DFT results

## calcium indium phosphide Ca3InP3 (Pnma)
DFT (r2SCAN) results
E_f: -1.16 eV atom⁻¹

## thallium niobium fluoride TlNbF8 (P-1)
hybrid DFT (HSE06) results
theoretical bandgap energy: 4.56 eV

## C14GeSi13 (P3)
r²SCAN+rVV10 results
bulk modulus: 227 GPa

## CsAgZrTe2S (P21/m), (100) surface
r²SCAN+rVV10 results
surface energy σ: 0.44 J m⁻²

## MgSb2O6 (P-31m)
DFT (r2SCAN) results
bulk modulus: 129 GPa

## LiO6WYYb (P21)
DFT (r2SCAN) results
shear elastic modulus: 62 GPa
elastic modulus (E): 160 GPa

## Nb2N3 (P42/nmc)
DFT (r2SCAN) results
average volume per atom: 10.3 Å^3/atom

## intermetallic Os2HfSn(110) surface (Fm-3m)
r²SCAN+rVV10 results
surface energy σ: 2.61 J m⁻²

## InTe (C2/m)
HSE06+D3 results
theoretical direct band gap: 1.30 eV
theoretical energy gap including spin-orbit interaction: 1.18 eV
volumetric mass density: 6.11 g/cm3
formation energy with respect to competing phases: -20 meV per atom
expt.: InTe (I4/mcm): band gap 0.22 eV (polycrystal, optical absorption), density 6.29 g/cm³ (298 K); InTe (tetragonal TlSe-type, I4/mcm): band gap 0.4 eV (77 K, scanning tunnelling spectroscopy)

## cesium thorium arsenide Cs2Th2As3 (R-3m)
rev-vdW-DF2 results
IP of the freestanding monolayer: 2.32 eV
work function difference ΔΦ between the two faces of a free-standing layer: 0.00 eV
theoretical band gap increase from bulk to freestanding monolayer: 0.00 eV
total magnetic moment per area of an isolated single layer: 0 μB per nm²
exfoliation energy: 14.4 meV/Å²

## barium scandium oxide Ba2Sc2O5 (P4/mmm)
DFT (PBEsol) results
E_f: -3.21 eV atom⁻¹

## cadmium beryllium sulfide CdBe2S3 (Cmc21), lithium incorporated on the beryllium sublattice
r²SCAN, against HSE06's band edges results
donor ionization energy ΔED from the conduction band edge: 3.84 eV
acceptor charge transition level referenced to the VBM: 0.57 eV
depth of the deepest CTL from the closest band edge: 0.57 eV
acceptor PL peak energy: 3.11 eV
classical barrier for nonradiative carrier capture: 4.52 eV

## copper iron sulfide Cu5FeS4 (R3m)
DFT (r2SCAN) results
largest atomic magnetic moment: 3.37 μ_B
magnetisation μ0M: 0.00 T
min(E_non-FM) − EFM: -88.1 meV per magnetic atom

## chromium cobalt boride CrCoB (Pnma), (201) surface plane
DFT (r2SCAN) results
surface energy σ: 2.92 J m⁻²

## Ca2ErTaO6 (R3)
DFT (r2SCAN) results
total (electronic + ionic) dielectric constant: 18.2
expt.: Ca(Er0.5Ta0.5)O3 (alloy, perovskite, P21/c): static permittivity 26 (ceramic, microwave frequency)

## lithium tungsten oxide Li4WO5 (C2/c), (111) surface plane
DFT (r2SCAN) results
IP: 5.67 eV